Simulation summary

tetragonal In2Zn2NiPdTi2 in No. 115 by BEEF-vdW → mean atomic volume 16.4 Å^3/atom
rhombohedral BSe in No. 166, at 0.5 GPa by rev-vdW-DF2 → mean atomic volume 16.1 Å^3/atom
ZrAgIn2 in P4/mmm by r²SCAN → mean atomic volume 20.8 Å^3/atom
GaAl5N3P3 in P3m1 by PBEsol → mean atomic volume 14.9 Å^3/atom
monoclinic KCs2H6N3 in No. 8 by HISS+SOC → mean atomic volume 17.3 Å^3/atom
tetragonal Cr5W3 in No. 123 by mBEEF → mean atomic volume 12.8 Å^3/atom
tetragonal AlIn5N6 in No. 115 by r²SCAN → mean atomic volume 14.6 Å^3/atom
tetragonal MnBaGe in No. 129, at 4 GPa by SevenNet-l3i5 (machine-learned potential) (remark: doubtful: it relaxed to a cell whose proportions differ from the given one's by over 8%) → mean atomic volume 24.0 Å^3/atom; vs measured: MnBaGe (P4/nmm) at ambient pressure: volume = 26.93 Å³/atom (diffraction)
cubic C in No. 227 by r²SCAN → mean atomic volume 5.7 Å^3/atom; vs measured: volume = 5.67 Å³/atom (diffraction)
rhombohedral ordered Mg0.2Cd0.8S0.4Se0.6 in No. 160 by PET-MAD-S 1.6 (machine-learned potential) → mean atomic volume 26.8 Å^3/atom
tetragonal Ni2TaSi3 in No. 115 by PBEsol → mean atomic volume 14.1 Å^3/atom
Y6NbSe12 in R-3 by HSE06 → mean atomic volume 26.6 Å^3/atom
VTa2NbC4 in Pmmm by r²SCAN → mean atomic volume 10.7 Å^3/atom
monoclinic Zn3N2 in No. 12 by PET-MAD-S 1.6 (machine-learned potential) → mean atomic volume 10.9 Å^3/atom
trigonal Rh2Pt in No. 164 by LDA → mean atomic volume 13.8 Å^3/atom
tetragonal SnZr2Mg in No. 123 by WC → mean atomic volume 21.3 Å^3/atom
monoclinic NbP2 in No. 12, -0.5% biaxial strain in the (001) plane by AM05 → mean atomic volume 15.4 Å^3/atom
trigonal Ga6Se5S in No. 156, +2.4% uniaxial strain along [1-100] by r2SCAN+D3(BJ) → mean atomic volume 24.3 Å^3/atom
rhombohedral AlZn3Mg2 in No. 166, -1.6% biaxial strain in the (0001) plane by PET-OMAD-S (machine-learned potential) → mean atomic volume 16.2 Å^3/atom
cubic CuCdSi in No. 216 by PBEsol → mean atomic volume 17.2 Å^3/atom
Mg2HfZn3 in P4/mmm by PET-MAD-S 1.6 (machine-learned potential) → mean atomic volume 17.4 Å^3/atom
cubic double perovskite NbAlSr2O6 by r²SCAN → mean atomic volume 11.8 Å^3/atom
AlVO4 in Cmcm by SevenNet-0+D3(BJ) (machine-learned potential) → mean atomic volume 11.0 Å^3/atom
Ti4HfRu in P4/mmm by PET-MAD-S 1.6 (machine-learned potential) → mean atomic volume 17.3 Å^3/atom
monoclinic Pt2Cl5F3 in No. 8 by r²SCAN → mean atomic volume 19.5 Å^3/atom
trigonal Mg2Ag2Sr3P4 in No. 164, -2% biaxial strain in the (10-10) plane by PET-OMAD-S (machine-learned potential) → mean atomic volume 22.0 Å^3/atom
pyrite-type CdO2, -2.4% biaxial strain in the (110) plane by vdW-DF-C09 → mean atomic volume 12.3 Å^3/atom
hexagonal Ga3Pd2Ca in No. 191 by LDA → mean atomic volume 16.9 Å^3/atom
tetragonal BiNaFr2H2F4 in No. 139 by r²SCAN → mean atomic volume 19.9 Å^3/atom
tetragonal CuPdV2 in No. 123 by SG4 → mean atomic volume 13.0 Å^3/atom
orthorhombic Bi2S2Se in No. 71 by optB88-vdW → mean atomic volume 31.5 Å^3/atom
monoclinic TaLaO4 in No. 15 by r²SCAN → mean atomic volume 13.8 Å^3/atom; vs measured: TaLaO4 (Cmc21): volume = 13.61 Å³/atom (diffraction)